DFT (LDA) predicts that Hf1 S2 Se2 Ti1 (No. 6) (remark: doubtful: it includes the strain energy of another functional's geometry) has a formation energy of -1.48 eV/atom.

DFT (PBEsol) predicts that Ge6Se7S5 (P1) has a formation energy of -0.27 eV/atom.

DFT (PBEsol) predicts that Ti3Ta3Ru4Cu2 (P-3m1) (remark: doubtful: it includes the strain energy of another functional's geometry) has a formation energy of -0.36 eV/atom.

DFT (r2SCAN) gives ordered Mg0.5Cd0.5Te (No. 122) (remark: doubtful: it includes the strain energy of another functional's geometry) a formation energy of -0.81 eV/atom.

DFT (PBE) predicts that Al2 Ge2 O7 (No. 15) (remark: doubtful: it includes the strain energy of another functional's geometry) has a formation energy of -2.22 eV/atom.

DFT (r2SCAN) gives Mg3ZnO4 (Cmmm) a formation energy of -2.67 eV/atom.

DFT (PBE) predicts that Hf1 O1 S3 Sn1 (No. 8) has a formation energy of -1.21 eV/atom.

PET-MAD-S 1.6 (machine-learned potential) predicts that ordered Mo0.5W0.5N (No. 187) has a formation energy of -0.33 eV/atom.

AM05 predicts that In3GaAl2N6 (Cm) has a formation energy of -0.53 eV/atom.

MACE-MPA-0 (machine-learned potential) predicts that tetragonal germanium dioxide has a formation energy of -1.78 eV/atom. In the lab, it shows a formation enthalpy of -580.1 kJ/mol (298.15 K).

rSCAN predicts that Ag2 Ge1 Li1 (No. 225) (remark: doubtful: it includes the strain energy of another functional's geometry) has a formation energy of -0.11 eV/atom.

PET-OMAD-S (machine-learned potential) gives Al1 N7 Sc4 Y2 (No. 12) a formation energy of -1.81 eV/atom.

DFT (PBEsol) gives Cd1 Ni2 O4 (No. 227) a formation energy of -0.88 eV/atom.

RPBE predicts that Ge1 Mg2 O6 Si1 (No. 8) has a formation energy of -2.22 eV/atom.

PET-OMat-S (machine-learned potential) gives Co1 Ir1 Rh2 (No. 25) a formation energy of 0.02 eV/atom.

DFT (r2SCAN) gives 2H beta-gallium selenide (remark: doubtful: it includes the strain energy of another functional's geometry) a formation energy of -0.69 eV/atom. As measured, GaSe (phase not stated) has a formation enthalpy of -161.2 kJ/mol, or -0.8354 eV/atom.

DFT (PBE) predicts that Al4 Li5 (No. 164) (remark: doubtful: it includes the strain energy of another functional's geometry) has a formation energy of -0.20 eV/atom.

WC gives potassium zirconate (K2ZrO3) (No. 62) (remark: doubtful: it includes the strain energy of another functional's geometry) a formation energy of -2.53 eV/atom.

SevenNet-0 (machine-learned potential) gives titanium monosulfide (TiS) (No. 187) a formation energy of -1.43 eV/atom. As measured, TiS (P63/mmc) has a formation enthalpy of -65 kcal/mol (298 K).

DFT (PBEsol) predicts that Al2AsP (P3m1) has a formation energy of -0.49 eV/atom.

rev-vdW-DF2 predicts that O2 Pb1 Sn1 (No. 11) has a formation energy of -1.36 eV/atom.

DFT (PBEsol) predicts that alpha-sodium disulfide has a formation energy of -0.84 eV/atom. Measurements on NaS (P-62m) find a formation enthalpy of -48.1 kcal/mol, or -1.04 eV/atom (298 K).

DFT (PBEsol) predicts that N6 Nb1 W2 Zr3 (No. 8) has a formation energy of -1.12 eV/atom.

PET-OMat-S (machine-learned potential) predicts that Co1 Fe2 Ni2 Pt3 (No. 160) has a formation energy of -0.02 eV/atom.

rev-vdW-DF2 predicts that a sheet of Nb1 Se4 W1 (No. 8) (1-layer-thick film) has a formation energy of -0.62 eV/atom.

DFT (r2SCAN) predicts that Ge1 O2 S2 Si1 (No. 5) has a formation energy of -1.43 eV/atom.

MACE-MPA-0 (machine-learned potential) gives hexagonal sodium bismuthide (No. 194) a formation energy of -0.38 eV/atom. When Na3Bi (P63/mmc) is measured, the formation enthalpy is -190.5 kJ/mol.

DFT (PBEsol) predicts that molybdenum tetraboride (MoB4) (No. 71) has a formation energy of -0.21 eV/atom.

DFT (PBE) predicts that Ag1 Li1 S1 (No. 139) has a formation energy of -0.69 eV/atom.

MACE-MPA-0 (machine-learned potential) gives ordered Al0.25Ga0.75Sb (No. 156) a formation energy of -0.17 eV/atom.

DFT (PBEsol) gives ordered TiGe0.5Si1.5 (No. 5) (remark: doubtful: it includes the strain energy of another functional's geometry) a formation energy of -0.61 eV/atom.

PET-MAD-S 1.6+D3(BJ) (machine-learned potential) gives Ba2ZnS3 (Pnma) a formation energy of -2.08 eV/atom.